First-principles data

1T-TiSe2, two-dimensional crystal, 1 layer by vdW-DF → calculated VBM–CBM gap 0.00 eV; vs experimental value: TiSe2 (single layer, (1x1) normal phase, P-3m1): band gap = 0.1 eV (monolayer, film, 300 K, ARPES)
Al2IrFe in Fm-3m by DFT (PBEsol) → net magnetization 0.05 μ_B/atom
Mg2InAl3O8 in Cm by DFT (PBE) → mean Mg–neighbor distance (4 nearest neighbors) 1.961 Å
ordered Sr1.5Ca0.5ScRuO6 in R3 by DFT (PBE) → formation energy -2.49 eV atom⁻¹
ordered Rb0.5K0.5NbO3 in Amm2, oxygen-site nitrogen (site 4 of 4), 8.33% N by DFT (PBEsol) → average distance from the impurity site to the 2 nearest atoms 2.009 Å, relative change in volume per atom 17.58 %
SiC3 in R3m by DFT (PBEsol) → calculated VBM–CBM gap 1.29 eV
Mg2SSe in R3m, (11-20) surface, 8.3 Å film by DFT (PBE) → ionization potential 6.25 eV
RuMoGe2 in P21, (100) face, 14.7 Å film by DFT (LDA) → electron work function 4.84 eV
zinc-blende GaAs in F-43m, neutral As-on-Ga antisite, 54-atom cell by MS2 → calculated energy gap between occupied and unoccupied states 0.000 eV
In3P2As in P-3m1, neutral indium vacancy (next to 3 As and 3 P), 24-atom cell by DFT (LDA) (remark: doubtful) → DOS within ~0.4 eV of EF 0.550 states/eV per atom
VZrSi in P4/nmm by DFT (PBE) → formation energy -0.77 eV atom⁻¹
Hf3Se5S, two-dimensional crystal by DFT (r2SCAN) → CBM depth below vacuum 4.97 eV
CsCl-type CsI by hybrid DFT (HSE06) → calculated smallest valence-to-conduction band gap at the same k-point 5.115 eV; vs experimental value: band gap = 6.3 eV (B2 (CsCl-type))
Ga5InTe6 in Cm, two-dimensional crystal, 1 layer by DFT (LDA) → cleavage energy 0.16 J/m2
ordered Mg0.5Zn0.5Br2 in C2/m by DFT (LDA) → calculated VBM–CBM gap 3.07 eV
AlBiTiScO6 in R3 by DFT (PBEsol) → formation energy -2.61 eV atom⁻¹
AlSb, (110) face, 4.4 Å film by RPBE → ionization potential 5.22 eV; vs experimental value: ionisation energy = 5.22 eV ((110) face)
TaVO5 in P21/m, (010) surface, 9.3 Å film by HSEsol → CBM depth below vacuum 4.78 eV
NbW3Ti2C6 in C2/m by DFT (PBEsol) → cell parameter a 5.311 Å, lattice constant b 9.197 Å, lattice constant c 5.322 Å, volumetric mass density 11.01 g/cm3, average distance from each atom to its closest neighbor 2.151 Å, lattice parameter β (conventional cell) 109.5 °
FeCo in P-6m2, (11-20) surface, 7.3 Å film by DFT (PBEsol) (remark: doubtful) → electron work function 4.65 eV
NbTaHfC3 in Imm2, (010) face, 6.7 Å film by DFT (PBE) → DOS within ~0.2 eV of EF 0.214 states/eV per atom
ZnMnS2, (110)-oriented film, about 7 Å thick ({100} on the underlying cubic axes), with Mg for the outermost Mn by DFT (LDA) → DOS within ~0.2 eV of EF 0.167 states/eV per atom, largest single-site spin moment (m_max) 3.856 μB
ordered Ta0.5Nb0.5C in P-6m2, (11-20) face, 9.2 Å film by MACE-MPA-0 (machine-learned potential) → surface energy γ 2.28 J/m2
Cu2CoO3 in Pmmn by DFT (PBE) (remark: not the ground state) → DOS within ~0.4 eV of EF 0.659 states/eV per atom, spin polarisation in the vicinity of the Fermi level -16.69 %, largest single-site spin moment (m_max) 2.248 μB